DFT results

| compound | space group | case | method | remark | result | measured |
|---|---|---|---|---|---|---|
| tetragonal Ta2La3N3O4 | I-4m2 | uniaxial strain ∥ [110]: -0.75% | PET-OMat-S (machine-learned potential) | - | volume per atom 14.3 Å³/atom | - |
| orthorhombic Sn2AuSb2 | Aea2 | -2% biaxial strain parallel to (001) | DFT (PBEsol) | - | cell parameter a 6.436 Å; b-axis lattice constant 11.82 Å; c 6.569 Å; mass per unit volume 9.008 g/cm^3; mean distance to the closest neighbouring atom 2.859 Å; smallest first-neighbour distance of gold 2.858 Å | - |
| monoclinic TiZrHf2N4 | P2/m | +2% equibiaxial strain in (001), other strain components zero | DFT (PBEsol) | - | mean distance to the closest neighbouring atom 2.249 Å; smallest first-neighbour distance of hafnium 2.241 Å; maximum distance from Hf to its first-shell neighbors 2.271 Å | - |
| cubic ordered GaSb0.75As0.25 | P-43m | - | PET-OMAD-S (machine-learned potential) | - | volume per atom 27.0 Å³/atom | - |
| Cd2SeTe | P3m1 | +2.25% biaxial strain in the (0001) plane | bond-order (force field) | without LO-TO splitting | highest-frequency Γ mode without LO–TO splitting 208 cm⁻¹ | - |
| rhombohedral FeNi | R-3m | - | DFT (PBEsol) | - | volume per atom 10.8 Å³/atom | FeNi (P4/mmm): volume = 11.49 Å³/atom (diffraction) |
| Al4MgZnS8 | F-43m | - | MACE-MPA-0 (machine-learned potential) | without LO-TO splitting | highest-frequency Γ mode without LO–TO splitting 412 cm⁻¹ | - |
| cubic ordered CdTe0.75Se0.25 | P-43m | -1% biaxial strain parallel to (111) | DFT (PBE) | - | volume per atom 34.2 Å³/atom | - |
| orthorhombic ordered GaP0.5As0.5 | Pmn2_1 | +1% biaxial strain parallel to (001) | GFN1-xTB (tight binding) | - | strain energy E_s 1.242 meV/atom; mean in-plane stress (negative in compression) 0.861 GPa | - |
| LaYSc2O6 | P-6m2 | +2% uniaxial strain along [1-100] | DFT (PBE) | - | cell parameter a 3.725 Å; c 24.64 Å; mass per unit volume 4.703 g/cm^3; mean distance to the closest neighbouring atom 2.128 Å; smallest first-neighbour distance of yttrium 2.326 Å; maximum distance from Y to its first-shell neighbors 2.363 Å | - |
| cubic GaScO3 | Pm-3m | - | MACE-MPA-0+D3(BJ) (machine-learned potential) | - | longitudinal wave velocity of the polycrystalline aggregate 7.631 km s⁻¹; isotropic aggregate V_S 3.766 km s⁻¹; θ_D from the mean sound velocity 572.4 K | - |
| cassiterite (tin dioxide) | - | uniaxial strain ∥ [100]: -2% | MACE-MPA-0 (machine-learned potential) | - | volume per atom 12.5 Å³/atom | unstrained SnO2 (P42/mnm): volume = 11.92 Å³/atom (diffraction) |
| rhombohedral Zn2Cu2MgO5 | R3m | - | DFT (PBE) | - | calculated bandgap 0.00 eV | - |
| trigonal Ga3Te2S | P-3m1 | P3m1 chemical order, 17% hetero-pairs | DFT (PBEsol) | doubtful: a label or description may not fit the structure that was computed | N(E) within ~0.4 eV of E_F 0.373 states/eV per atom; total energy minus that of the P-3m1 configuration in which 33% of pairs are unlike -7.623 meV/atom | - |
| tetragonal ZnGe4S5 | I4/mmm | P = 2 GPa | r²SCAN+rVV10 | doubtful: so small a gap may close between the k-points | calculated bandgap 0.06 eV | - |
| monoclinic Ti2ZrHfO8 | Cm | [010], [100] shear strain component = +1.12% | GLLB-SC | doubtful | harmonic mean of the directional hole effective masses 6.235 m0 | - |
| SnSi2Ge3 | Cc | +0.75% biaxial strain in the (001) plane | r2SCAN meta-GGA | - | harmonic mean of the directional hole effective masses 0.113 m0; strain energy E_s 1.319 meV/atom; mean in-plane stress (negative in compression) 1.318 GPa | - |
| tetragonal MnNi4Ge3 | I4/mmm | - | SevenNet-0 (machine-learned potential) | - | formation enthalpy -0.12 eV per atom | - |
| orthorhombic NbTaO5 | Pmn2_1 | +2.4% equibiaxial strain in (001), other strain components zero | DFT (PBE) | - | calculated E_g^dir 2.895 eV | - |
| trigonal InBN2 | P3m1 | - | optB88-vdW | - | volume per atom 10.9 Å³/atom | - |
| rhombohedral Sn2GeSiO6 | R3 | - | DFT (PBEsol) | - | volume per atom 14.1 Å³/atom | - |
| 2H-tungsten disulfide | P6_3/mmc | - | r²SCAN+rVV10 | - | lowest optical phonon frequency at Γ (imaginary shown as negative) 24.88 cm⁻¹ | - |
| rhombohedral Al2YLuO6 | R32 | - | MS2 | - | harmonic mean of the directional hole effective masses 0.905 m0 | - |
| monoclinic Nb3Si3C5 | Cm | - | PET-OMat-S (machine-learned potential) | - | bulk modulus K 210 GPa | - |